{"compound": "Ra2Mg16In", "space_group": "R3m", "system": "interstitial H", "method": "r2SCAN", "Eb of one added H atom [eV]": 0.24, "V(host + one H atom) − V(host) [Å3]": -0.2, "net cell magnetic moment change ΔM for one added H atom [μB]": 0.00}
{"compound": "Sr3TiO5", "space_group": "No. 140", "method": "r2SCANh", "magnetic moment [μ_B/atom]": 0.00}
{"compound": "Gd3GaO", "space_group": "Pnma", "method": "r2SCAN", "mass density [g/cm^3]": 8.46, "E_hull (compound itself excluded from the hull) [meV/atom]": -4, "E_coh [eV/atom]": 5.09, "density of states at the Fermi level [per eV per atom]": 0.29}
{"compound": "Y3InO6", "space_group": "No. 148", "method": "derived from a search for surface states (r2SCAN)", "surface band gap as a percentage of the bulk gap at the semi-local level [%]": 64}
{"compound": "Nb5Ge3", "space_group": "I4/mcm", "system": "(213) surface", "method": "r2SCAN", "remark": "on (213), next to Nb", "activation barrier Ea for H2O(ads) dissociation calculated with the r2SCAN functional [eV]": 0.16, "H2O dissociated-state energy with the fragments next to each other (r2SCAN meta-GGA) [eV]": -3.15, "transition-state energy ETS for dissociative adsorption of H2O (r²SCAN) [eV]": -0.872}
{"compound": "ThSc3Sb4", "space_group": "No. 65", "method": "r2SCAN+rVV10", "magnetic moment [μ_B/atom]": 0.00}
{"compound": "SrPd3Cu2", "space_group": "No. 191", "system": "(11-21) surface plane", "method": "r2SCAN+rVV10", "surface energy σ [J m-2]": 1.58}
{"compound": "PtSnS", "space_group": "No. 198", "method": "HSE06", "calculated smallest direct gap [eV]": 1.48, "mass density [g/cm^3]": 9.97, "E_hull (compound itself excluded from the hull) [meV/atom]": -83, "experiment": "PtSnS (orthorhombic): density 10.06 g/cm³ (X-ray density)"}
{"compound": "Co17Ni12", "space_group": "No. 217", "method": "r2SCAN", "formation enthalpy [eV/atom]": 0.08}
{"compound": "Ag2BeSnS4", "space_group": "No. 121", "method": "HSE06", "calculated smallest direct gap [eV]": 1.47, "bandgap calculated with spin–orbit coupling (SOC) [eV]": 1.46}
{"compound": "CaZrNi2Si2", "space_group": "No. 164", "method": "r2SCAN", "B0 [GPa]": 97}
{"compound": "BiPd3O6", "space_group": "Cmmm", "method": "r2SCAN", "mass density [g/cm^3]": 8.36, "E_hull (compound itself excluded from the hull) [meV/atom]": 34, "E_coh [eV/atom]": 3.85, "density of states at the Fermi level [per eV per atom]": 0.24}
{"compound": "SrCaCuGe3", "space_group": "No. 69", "method": "r2SCAN+rVV10", "B0 [GPa]": 63}
{"compound": "SrCuTeF", "space_group": "No. 129", "method": "r2SCAN", "average volume per atom [Å3/atom]": 20.7}
{"compound": "Ca5Ga6O14", "space_group": "No. 36", "method": "r2SCAN", "calculated smallest direct gap [eV]": 3.83}
{"compound": "AgBiTe2", "space_group": "No. 166", "method": "r2SCANh", "formation enthalpy [eV/atom]": -0.20}
{"compound": "K6CdTe4", "space_group": "No. 186", "method": "DD-RSH-CAM with spin-orbit coupling", "calculated bandgap energy [eV]": 3.11, "experiment": "band gap 2.51 eV (powder, optical)"}
{"compound": "InSbTe", "space_group": "No. 62", "method": "HSE06 with spin-orbit coupling where it matters, averaged at 300 K, over all directions", "direction-averaged hole mass from HSE06 [m_e]": 0.49}
{"compound": "AgAlP2S6", "space_group": "C2", "system": "(001) surface", "method": "r2SCAN", "remark": "on (001), next to Ag, Al and S", "H2 dissociated-state energy with the fragments next to each other (r2SCAN meta-GGA) [eV]": 1.45}
{"compound": "NaCuZrSe3", "space_group": "No. 63", "method": "the study of doping limits (r2SCAN, against HSE06's band edges)", "CBM energy minus n-type Fermi-level pinning energy [eV]": 0.17, "E_pin(p-type) − E_VBM [eV]": -0.43}
{"compound": "Lu12Y11NbO26(O2)11", "space_group": "No. 1", "method": "r2SCAN", "mass density [g/cm^3]": 7.31, "E_hull (compound itself excluded from the hull) [meV/atom]": 54, "E_coh [eV/atom]": 6.53}
{"compound": "LaPdCuGa2", "space_group": "No. 129", "method": "r2SCAN", "magnetic moment [μ_B/atom]": 0.00}
{"compound": "tetragonal SrHfO3", "system": "V_O^{0}, under oxygen-rich conditions", "method": "r2SCAN", "formation energy E_f [eV]": 7.10}
{"compound": "RbNa2SbSe4", "space_group": "I-42m", "system": "(100) surface", "method": "r2SCAN", "surface energy σ [J m-2]": 0.26}
{"compound": "Na2Ti3O7-type Li2Ti3O7", "system": "(001) surface plane", "method": "the study of adsorption in HSE06 (starting from r2SCAN's structures)", "ΔE_ads(OH) at the HSE06 level [eV]": 2.14}
{"compound": "Li2ZnGeS4", "space_group": "Pc", "method": "r2SCAN", "mass density [g/cm^3]": 2.90, "E_hull (compound itself excluded from the hull) [meV/atom]": -24, "E_coh [eV/atom]": 3.57, "experiment": "Li2ZnGeS4 (α, orthorhombic): density 2.922 g/cm³ (calculated from X-ray cell)"}
{"compound": "Ti6HgTl", "space_group": "No. 200", "method": "r2SCAN", "magnetic moment [μ_B/atom]": 0.00}
{"compound": "ZnIn2SnO6", "space_group": "No. 73", "method": "r2SCAN", "average volume per atom [Å3/atom]": 12.4}
{"compound": "Ti8ON7", "space_group": "No. 225", "method": "r2SCAN+rVV10", "B0 [GPa]": 289}
{"compound": "Pb15CrTe16", "space_group": "Im-3m", "system": "(100) surface", "method": "r2SCAN", "surface energy σ [J m-2]": 0.22}
{"compound": "Cu2CdSiSe4", "space_group": "Pmn21", "method": "the study of doping limits (r2SCAN, against HSE06's band edges)", "CBM energy minus n-type Fermi-level pinning energy [eV]": 0.689, "E_pin(p-type) − E_VBM [eV]": 0.10}
{"compound": "RuAl2", "space_group": "No. 139", "system": "(105) surface plane", "method": "r2SCAN", "electron work function [eV]": 4.27}